Computed values

Calculations on mohite (Cu2SnS3) (under uniaxial strain of +1% in the [001] direction, other dimensions fixed) with MACE-MPA-0+D3(BJ) (machine-learned potential) yield a total energy per atom referenced to zero strain of 0.646 meV/atom and a uniaxial stress (tension positive) of 1.055 GPa. With PBEsol+DMFT, we obtain for tetragonal V-Pd-Ni compound VPd2Ni (space group P4/mmm) a largest long-lived d-shell local moment in the paramagnetic state of 0.643 Bohr magnetons, a highest instantaneous on-site magnetic moment of the d electrons of 2.067 Bohr magnetons and a quasiparticle mass enhancement 1/Z of 1.933. In the lab, unstrained In2S3 (β, tetragonal, spinel type, I41/amd) shows a smallest direct gap of 2.03 eV. Calculations on In2S3 (space group Imm2) (+1% uniaxial strain along [100]) with HSE12 yield a calculated smallest direct gap of 2.274 eV. Calculations on RuPdInGa (space group Pmmm) with r2SCAN yield an EPC constant λ of 0.449 and an electron MFP at room temperature of 10.13 nm. Calculations on tetragonal scandium zirconium tantalum oxide (ScZrTaO6) (space group P4_2nm) (-1.2% isotropic strain within the (001) plane) with HSE06 yield a lattice parameter a of 4.734 Å, a c-axis lattice parameter of 9.575 Å, a density ρ of 6.394 g cm⁻³, a nearest-neighbor distance averaged over all atoms of 2.002 Å, a shortest bond length from Zr to its first coordination sphere of 2.067 Å and a maximum first-shell Zr–neighbour separation r_max of 2.106 Å. Calculations on tetragonal cadmium mercury zinc selenide (CdHgZn2Se4) (space group P-42m) with MS-B86bl yield an E_f of -0.5 eV/atom. With LDA, we obtain for tetragonal sodium mercury telluride (Na2HgTe2) (space group I4/mmm) (remark: doubtful) a reciprocal of the direction-averaged inverse hole effective mass of 0.664 m_0. As measured, unstrained LiNbO3 (R3c) has a = 5.151, c = 13.867 Å (powder XRD of ground crystal). As measured, unstrained LiNbO3 (trigonal 3m, R3c) has a density of 4.64 g/cm³ (single crystal). Calculations on rhombohedral LiNbO3 (space group R3c) (-0.5% isotropic strain within the (0001) plane) with r2SCAN yield a lattice parameter a of 5.112 Å, a c-axis lattice parameter of 13.93 Å, a density ρ of 4.674 g cm⁻³, a nearest-neighbor distance averaged over all atoms of 1.909 Å, a shortest bond length from O to its first coordination sphere of 1.877 Å and a maximum first-shell O–neighbour separation r_max of 2.233 Å. With PBEsol, we obtain for monoclinic barium vanadium oxide (BaV2O6) (space group C2/m) (remark: without LO-TO splitting) an ω_max(Γ) of 986 cm^-1. With mTASK, we obtain for Ca2PbTe3 (space group P-3m1) a reciprocal of the direction-averaged inverse hole effective mass of 0.372 m_0. With HSE06, we obtain for tetragonal Ir-In-Pb compound Ir2InPb (space group P4/mmm) a density of electronic states g(E) within roughly 0.2 eV on either side of the Fermi level of 0.254 states/eV per atom, an average v_F of 9.267 10⁵ m/s, a VRH shear modulus G of 35.70 GPa, a Hill-averaged Young's modulus of 100.3 GPa, an elastic constant C11 of 299.1 GPa and an elastic constant C12 of 82.04 GPa. Calculations on Rh2CuAl (space group P4/mmm) with RPA@r2SCAN yield an E_f of -0.5 eV/atom. With PET-OMAD-S (machine-learned potential), we obtain for orthorhombic cesium tin antimonide (Cs2SnSb2) (space group Ibam) an E_f of -0.4 eV/atom. Calculations on trigonal yttrium scandium indium nitride (YSc3In2N6) (space group P3m1) with HISS yield an elastic constant C13 of 100.5 GPa, an elastic constant C33 of 431.0 GPa, an elastic constant C44 of 123.4 GPa, a VRH Poisson's ratio of 0.231, a longitudinal wave velocity of the polycrystalline aggregate of 8.041 km s⁻¹ and a shear sound speed (polycrystalline) of 4.753 km s⁻¹. With WC, we obtain for tetragonal Ti-Ta-W-Al compound TiTaWAl (space group P4mm) a density of electronic states g(E) within roughly 0.2 eV on either side of the Fermi level of 0.581 states/eV per atom and an average v_F of 2.808 10⁵ m/s. With HSE06, we obtain for Rb2K2SeS (space group Pmn21) (-1% biaxial strain in the (010) plane) a calculated smallest direct gap of 3.079 eV. With r2SCAN, we obtain for orthorhombic Sc2AlSiGe (space group Imm2) a minimum optical phonon frequency ω_min at the Γ point (imaginary modes negative) of 131.8 cm^-1. Calculations on Cu2CdSnS2Te2 (space group Fmm2) with PBEsol yield a shear sound speed (polycrystalline) of 1.915 km s⁻¹ and a θ_D^el of 219.7 K. Calculations on tetragonal Zn-Pt-Ag compound Zn2PtAg (space group P4/mmm) with WC yield an E_f of -0.4 eV/atom. Calculations on rhombohedral Ti2Pd2GeSi (space group R3m) with r2SCAN yield a lattice parameter a of 4.157 Å, a c-axis lattice parameter of 40.76 Å, a density ρ of 6.686 g cm⁻³, a nearest-neighbor distance averaged over all atoms of 2.532 Å, a shortest bond length from Pd to its first coordination sphere of 2.509 Å and a maximum first-shell Pd–neighbour separation r_max of 2.589 Å. With LDA, we obtain for NiAs-type NbS (space group P63/mmc) (started as NiAs type) a density of electronic states g(E) within roughly 0.2 eV on either side of the Fermi level of 0.640 states/eV per atom and an average v_F of 5.267 10⁵ m/s. With HSE06, we obtain for rhombohedral InGa4As2Sb3 (space group R3m) a volume of 28 A^3/atom. Calculations on rhombohedral In3Al2P3As2 (space group R3m) with r2SCAN yield an E_f of -0.5 eV/atom. Calculations on cubic Mg6GeO8 (space group Fm-3m) (-4.5% isotropic strain within the (001) plane) with PET-OMAD-S (machine-learned potential) yield a total energy per atom referenced to zero strain of 42.21 meV/atom and a ⟨σ_∥⟩ (tension positive) of -16.71 GPa.